DFT results

| compound | symmetry | case | functional | remark | result | experiment |
|---|---|---|---|---|---|---|
| Ga₆Fe₆Sc | Immm | - | DFT-r2SCAN | - | density 7.37 g cm⁻³; energy above the convex hull of competing phases -24 meV/atom; atomization energy per atom 4.05 eV/atom; electronic density of states at the Fermi level N(EF) 0.40 per eV per atom | - |
| VSnPt₂Se₆ | Pm | - | r2SCAN+rVV10 | - | energy above the convex hull of competing phases 58 meV/atom; atomization energy per atom 4.25 eV/atom; electronic density of states at the Fermi level N(EF) 0.26 per eV per atom | - |
| ZrRhCoTe₆ | C2/m | - | r2SCAN+rVV10 | - | magnetic moment per atom 0.00 μB per atom | - |
| MgBa₂Se₄ | C222 | - | r2SCAN+rVV10 | - | atomic volume 29.9 Å^3/atom | - |
| Ga₂SiO₅ | Pnma | - | DFT-r2SCAN | - | formation energy -2.42 eV/atom | - |
| Ga₂YLaO₆ | I4₁/a | - | DFT-r2SCAN | - | magnetic moment per atom 0.00 μB per atom | - |
| Sn3As2 | R-3m | no spin | r2SCAN+rVV10 | - | atomic volume 25.2 Å^3/atom | - |
| RuTeS | Pbca | - | r2SCAN+rVV10 | - | magnetic moment per atom 0.00 μB per atom | - |
| RhSbTeO6 | P21/c | - | r2SCAN+rVV10 | - | atomic volume 12.2 Å^3/atom | - |
| RuInO₄ | I4₁md | - | DFT-HSE06 | - | theoretical smallest direct gap 1.83 eV | - |
| molybdenum monoboride (MoB) | P6̄m2 | - | DFT-r2SCAN | - | atomic volume 11.3 Å^3/atom | MoB (I41/amd): volume = 10.23 Å³/atom (diffraction) |
| SnSF₂ | I4̄ | - | r2SCAN+rVV10 | - | theoretical smallest direct gap 2.10 eV | - |
| Sr3Nb2CS4 | Pm | - | DFT-r2SCAN | - | formation energy -1.74 eV/atom | - |
| SiSe₃ | C2/m | - | r2SCAN+rVV10 | - | theoretical band-gap energy 1.38 eV | - |
| LaCoSi | P4/nmm | - | DFT-r2SCAN | - | atomic volume 20.2 Å^3/atom | - |
| VIr₂O₇ | Pnma | - | r2SCAN+rVV10 | - | atomic volume 11.2 Å^3/atom | - |
| Ni₂CoGe₂ | P2₁/m | - | DFT-r2SCAN | the magnetic order is undecided | max. atomic moment 1.39 μ_B; net magnetization 0.00 T; spin polarization ratio at the Fermi energy (absolute value) 0.00 %; energy change from FM to the most stable non-FM ordering -25 meV per magnetic atom | - |
| BiVTa₂ | P4/mmm | - | r2SCAN+rVV10 | - | max. atomic moment 1.66 μ_B; net magnetization 0.00 T; spin polarization ratio at the Fermi energy (absolute value) 0.00 %; energy change from FM to the most stable non-FM ordering -48 meV per magnetic atom | - |
| Ca3MnAsF5 | R-3m | - | r2SCAN+U | - | magnetic moment per atom 0.00 μB per atom | - |
| Ru₁₆VTi₇Ge₈ | Fm3̄m | double counting: fixed, bands: r2scan, kelvin: 600 | r2SCAN+DMFT at 600 K with a fixed double counting, paramagnetic | - | Eg (DMFT, paramagnetic) 0.0 eV; largest long-lived local moment of the paramagnet along a single axis from dynamical mean-field theory 1.12 μ_B; maximum DMFT instantaneous local moment √⟨m_z²⟩ 1.93 μ_B | - |
| Zr₂SiN₄ | P2₁/m | - | DFT-r2SCAN | - | theoretical band-gap energy 1.73 eV | - |
| BeLiAs | P4/nmm | - | DFT-r2SCAN | - | shear modulus G 38 GPa; tensile modulus 92 GPa | - |
| IrBi₂Te₅ | P2/m | - | r2SCAN+rVV10 | - | magnetic moment per atom 0.00 μB per atom | - |
| dicobalt boride (Co₂B) | I4/mcm | (001) facet | DFT-r2SCAN | - | surface energy σ 2.79 J m-2 | - |
| TiRhCuAgO₄ | P4/nmm | - | r2SCAN+U | - | density 5.41 g cm⁻³; energy above the convex hull of competing phases 356 meV/atom; electronic density of states at the Fermi level N(EF) 0.28 per eV per atom | - |
| MoScSbO₆ | P2₁ | - | r2SCAN+rVV10 | - | magnetic moment per atom 0.00 μB per atom | - |
| Zn₃Ba₃N₄ | P4/mmm | - | DFT-r2SCAN | - | atomic volume 20.4 Å^3/atom | - |
| MoLa₂O₆ | R3̄ | (0001) facet | DFT-r2SCAN | - | ionization potential 6.97 eV | - |
| Zr₂Hf₂CN₃ | R3̄m | - | DFT-r2SCAN | - | formation energy -1.75 eV/atom | - |
| FeCuY₂O₅ | Pnma | - | r2SCAN+U | - | magnetic moment per atom 0.00 μB per atom | - |
| MnCr₂P | I4̄ | spin polarization neglected | DFT-r2SCAN | - | formation energy -0.12 eV/atom | - |
| Mn2CoNi2Si | C2/m | - | DFT-r2SCAN | - | magnetic moment per atom 0.00 μB per atom | - |